Calculated properties

trigonal TiZr2S2Se4 (space group P3m1)
functional: r²SCAN+rVV10
remark: doubtful: the gap is so narrow that the bands may be inverted
conduction-band effective mass: 0.87 m₀

monoclinic Nb2InYO8 (space group P2)
functional: r2SCAN
mean atomic volume: 12.4 Å³/atom

rhombohedral BiNaSe2 (space group R-3m)
functional: r2SCAN
static ε_r: 46.0

trigonal Au2HfSc2 (space group P-3m1)
functional: PBEsol
elastic constant C33: 128.8 GPa
elastic constant C44: 30.93 GPa
direction-averaged Drude plasma frequency: 2.840 eV
ω_p (basal plane): 3.119 eV
Drude plasma energy ħω_p along the c axis: 2.177 eV
direction-averaged ρλ: 18.27 10⁻¹⁶ Ω m²

tetragonal Pt5SiAs (space group P4/mmm), on the lattice of Ni5SiAs
functional: HSE06
calculated energy band gap: 0.00 eV

tetragonal ZnP2, +1% biaxial strain in the (001) plane
functional: r²SCAN+D3(BJ)
direction-averaged optical dielectric constant: 9.002
directionally averaged long-wavelength refractive index: 3.000
observed: unstrained ZnP2 (P41212): refractive index 3.115 (single crystal, at 632.8 nm, along c, 293 K)

SbO2At (space group Cmcm)
functional: rVV10
E_f: -0.91 eV/atom

NbRu (space group Cmmm)
functional: r2SCAN
density of electronic states g(E) within roughly 0.4 eV on either side of the Fermi level: 0.903 states/eV per atom
maximum phonon frequency at Γ (simulation cell): 237.9 cm⁻¹